First-principles data

monoclinic WMoO6 in No. 6, 2D slab, 1-layer by r²SCAN → theoretical smallest direct gap 2.479 eV
hexagonal GaS (gallium(II) sulfide) in No. 187, 2D slab, N = 2 layers by r2SCAN+D3(BJ) → theoretical smallest direct gap 2.639 eV; vs measured: bulk GaS (hexagonal, P63/mmc): smallest direct gap 3.05 eV
2H-copper(I) aluminate in No. 194, (11-20) surface plane, 7.2 Å thin film by PBE → theoretical smallest direct gap 1.486 eV
rhombohedral AlBAs2 in No. 160, (11-20) surface plane, 5.5 Å thin film by HSE06 → theoretical smallest direct gap 1.169 eV
tetragonal HfO2 (hafnium dioxide) in No. 137, (100) surface plane, 7.1 Å thin film by LDA → theoretical smallest direct gap 3.737 eV; vs measured: bulk HfO2 (phase not stated): smallest direct gap 5.9 eV
monoclinic W2Mo2S5Se3 in No. 8, 2D slab, 1-layer by HSE06@PBE → theoretical smallest direct gap 2.166 eV
trigonal MgGeN2 (magnesium germanium nitride) in No. 156, (11-20) surface plane, 6.5 Å thin film by HSE06@PBE → theoretical smallest direct gap 2.148 eV; vs measured: MgGeN2 (Pna21): band gap 4.28 eV (film, optical transmittance)
orthorhombic Ta2O5 (tantalum(V) oxide) in No. 59, (010) surface plane, 13.0 Å thin film by PBE0@PBE (remark: doubtful: the cell's symmetry or starting geometry may have kept it from a lower structure) → theoretical smallest direct gap 4.466 eV; vs measured: bulk Ta2O5 (Amm2): band gap 4.0 eV (powder, diffuse reflectance)
brookite (titania), (010) surface plane, 4.6 Å thin film by HSE06 → theoretical smallest direct gap 5.112 eV; vs measured: bulk TiO2 (brookite, Pbca): band gap 3.2 eV (approximate)
tetragonal AuBr (gold monobromide) in No. 138, 2D slab, N = 3 layers by LDA → theoretical smallest direct gap 1.509 eV
rhombohedral Ga4PAs3 in No. 160, (11-20) surface plane, 4.0 Å thin film by PBE → theoretical smallest direct gap 1.807 eV; vs measured: Ga4PAs3 (alloy, F-43m): band gap 1.72 eV (film, photoluminescence)
orthorhombic ZnBi in No. 61, (010) surface plane, 7.9 Å thin film by PBEsol → theoretical smallest direct gap 0.503 eV
monoclinic LiBiCl4 in No. 12, 2D slab, 1-layer by HSE06 → theoretical smallest direct gap 4.121 eV
monoclinic Ge5SSe2Te2 in No. 8, (010) surface plane, 6.0 Å thin film by PBEsol (remark: doubtful: the cell's symmetry or starting geometry may have kept it from a lower structure) → theoretical smallest direct gap 0.661 eV
InSbSeTe2 in R3m, sheet, 2 layers by PBE+D3(BJ) → theoretical smallest direct gap 0.775 eV
chalcopyrite copper indium sulfide, (110) surface plane, 3.9 Å thin film by WC → theoretical smallest direct gap 1.342 eV; vs measured: bulk CuInS2 (I-42d): band gap 1.56 eV (powder, optical transmission)
Si2Ge2H, 2D slab by GLLB-SC → theoretical smallest direct gap 1.323 eV
trigonal Na2PdC2 in No. 164, (11-20) surface plane, 8.9 Å thin film by HSE06@PBE → theoretical smallest direct gap 1.653 eV; vs measured: bulk Na2PdC2 (P-3m1): smallest direct gap 2.09 eV (powder, diffuse reflectance)
α-platinum(IV) oxide in No. 164, 2D slab, 1-layer by HSE06@PBE → theoretical smallest direct gap 3.703 eV
B1 lead(II) selenide, (001) surface plane, 12.2 Å thin film by HSE03 → theoretical smallest direct gap 1.199 eV; vs measured: bulk PbSe (rocksalt, Fm-3m): smallest direct gap 0.29 eV (300 K)
anticotunnite caesium selenide, (001) surface plane, 21.4 Å thin film by HSE06@PBE → theoretical smallest direct gap 2.425 eV
ScCdInO4 in R3m, (11-20) surface, 6.8 Å film by PBE → theoretical smallest direct gap 1.763 eV
monoclinic BiSb3Se2Te4 in No. 8 by HSE06 (remark: doubtful: the gap is so narrow that the bands may be crossed or inverted) → theoretical smallest direct gap 0.035 eV
orthorhombic Cd2ZnSeTe2 in No. 44, (010) surface plane, 10.9 Å thin film by r²SCAN → theoretical smallest direct gap 1.493 eV